## rhombohedral ordered Sc0.75Ga0.25N (R-3m, no. 166)
PET-OMat-S (machine-learned potential) results
volume per atom: 11.1 A^3/atom

## trigonal V2NbC3 (P-3m1, no. 164)
GGA-PBE results
volume per atom: 9.8 A^3/atom

## Cs2YAsSe (P-6m2), +1.6% uniaxial strain along [11-20]
PET-OMat-S (machine-learned potential) results
remark: doubtful: it relaxed to a cell whose proportions differ from the given one's by over 8%
volume per atom: 49.3 A^3/atom

## monoclinic ordered Sn0.375Si0.625 (Pm, no. 6)
r²SCAN results
volume per atom: 25.1 A^3/atom

## orthorhombic Hf4ZrC2N3 (Imm2, no. 44)
GGA-PBE results
volume per atom: 12.2 A^3/atom

## tetragonal CrFeHgZn (P4mm, no. 99), pressurized to 8 GPa
GGA-PBEsol results
remark: not the ground state
volume per atom: 13.8 A^3/atom

## rock-salt HfN (Fm-3m)
r²SCAN results
volume per atom: 11.5 A^3/atom
observed: volume = 11.53 Å³/atom (diffraction)

## wurtzite indium monophosphide
GGA-PBEsol results
volume per atom: 25.4 A^3/atom
observed: InP (F-43m): volume = 25.41 Å³/atom (diffraction)